DFT results

r2SCANh gives Ba2Sr2Nb2O9 [P-3m1] a volume per atom of 15.3 A^3/atom.
DFT (r2SCAN) predicts that MgSO4·H2O [C2/c, #15] has a volume per atom of 9.9 A^3/atom. Experimentally, it has a volume of 9.89 Å³/atom (diffraction).
DFT (r2SCAN) predicts that SbAsO3 [Pna2_1, #33] has a volume per atom of 16.7 A^3/atom. Measurements on SbAsO3 (P21/c) find a volume of 16.33 Å³/atom (diffraction).
r2SCAN+rVV10 predicts that ThCaN2 [I4_1/amd, #141] has a volume per atom of 16.6 A^3/atom.
DFT-PBEsol gives K3AuH5 [I4/mcm] a volume per atom of 17.6 A^3/atom.
DFT (r2SCAN) predicts that Ag3K5F12 [R-3, #148] has a volume per atom of 16.6 A^3/atom.
r2SCAN+rVV10 predicts that CuLi2P [P6_3/mmc, #194] has a volume per atom of 13.2 A^3/atom. As measured, it has a volume of 13.67 Å³/atom (150 K, diffraction).
HSEsol gives CdZnSiTe4 [I-4] a volume per atom of 30.2 A^3/atom.
hybrid DFT (HSE06) predicts that Nb2AcCsO7 [P4/mmm, #123] has a volume per atom of 16.0 A^3/atom.
DFT (r2SCAN) predicts that MnGeAs2 [I-42d, #122] has a volume per atom of 23.4 A^3/atom.
DFT (r2SCAN) gives InHfB [P-3m1, #164] (without spin polarization) a volume per atom of 16.3 A^3/atom.
r2SCAN+U+rVV10 gives LiFeTiI6 [C2] a volume per atom of 33.0 A^3/atom.